Calculated properties

Compound	Symmetry	System	Functional	Remark	Volume [Å³ per atom]	observed
BiInGa2O6	R3	-	SevenNet-l3i5 (machine-learned potential)	-	12.3	-
CaZn2	Imma	pressure: 3 GPa	PET-MAD-S 1.6 (machine-learned potential)	-	19.4	-
GaBNAs	P-6m2	-	vdW-DF-cx	-	16.5	-
PtPdNi2Ge4	Pm	-2% biaxial strain in the (001) plane	r2SCAN	-	14.6	-
W2Mo2SSe7	Pm	-	GFN1-xTB (tight binding)	doubtful: it relaxed to a cell whose proportions differ from the given one's by over 8%	19.1	-
Na2TaBiO6	Fm-3m	pressure: 12 GPa	PET-MAD-S 1.6+D3(BJ) (machine-learned potential)	-	12.2	-
BaFe2PbO6	P4/mmm	-	PBE	-	12.1	-
HfTi5N6	P-6m2	-	r2SCAN	-	9.9	-
zinc oxide (ZnO)	-	+2% uniaxial strain parallel to [1-100]	SevenNet-l3i5 (machine-learned potential)	-	12.5	unstrained ZnO (P63mc): volume = 11.80 Å³/atom (diffraction)
KLaC2O6	Cm	under biaxial strain of -1.5% in the (001) plane	AM05	-	13.4	-
SrGeTeO6	P312	-	SevenNet-0 (machine-learned potential)	-	14.0	volume = 13.34 Å³/atom (diffraction)
BaCa2PbO	P4/mmm	under biaxial strain of +1% in the (100) plane	SevenNet-0 (machine-learned potential)	-	27.9	-
W3Ag	P2/m	-	LDA	-	15.6	-
Sr2Zr2SSe5	Amm2	-	PBE	-	27.9	-
ordered PtGe0.5Si0.5	P21/m	-	PBE	-	16.1	-
Pb3STe2	I4/mmm	under biaxial strain of -1.6% in the (001) plane	PBE	-	31.9	-
SiGeP2O	P21	-	r2SCAN	-	19.2	-
MgCaO2	Pmn21	-	PBEsol	-	13.5	-
PtPd5Si3	Amm2	+1.5% uniaxial strain parallel to [001]	SevenNet-0 (machine-learned potential)	-	14.7	-
cinnabar-type cadmium telluride	P3221	-	LDA+SOC	-	29.3	CdTe (F-43m): volume = 34.01 Å³/atom (diffraction)
ordered CdS0.8Se0.2	R3m	-	PBE	-	26.8	-
IrCoNi2Si4	Pm	under biaxial strain of -1.2% in the (001) plane	PET-OMat-S (machine-learned potential)	-	12.5	-
FeCoNi2	Pmmm	-2% biaxial strain in the (001) plane	EAM (force field)	-	10.8	-
Fe5Co4Pt2Ni3	P4mm	+3% uniaxial strain along [001]	EAM (force field)	-	11.5	-
Cd6S5Se	P3m1	-	LDA	-	24.9	-
Ag3CuIn8	C222	-2.4% uniaxial strain along [100]	PBE	-	22.5	-
gadolinium nitride (GdN)	Fm-3m	under biaxial strain of -1% in the (110) plane	PET-OMat-S (machine-learned potential)	-	15.3	unstrained GdN (Fm-3m): volume = 15.62 Å³/atom (diffraction)
K4ZnBiAs	R3m	-1% biaxial strain in the (10-10) plane	PBE	-	41.2	-
SiSn	Cm	+1% biaxial strain in the (010) plane	PBE	-	28.4	-
ordered GaAs0.4Sb0.6	R3m	-1.5% uniaxial strain parallel to [0001]	r2SCAN+D3(BJ)	-	25.8	-
anatase (titanium dioxide)	-	under biaxial strain of -1% in the (100) plane	PBEsol	-	11.2	unstrained TiO2 (I41/amd): volume = 11.36 Å³/atom (diffraction)
Pr2NiTiO6	Fm-3m	at 4 GPa	MACE-MPA-0 (machine-learned potential)	-	11.8	-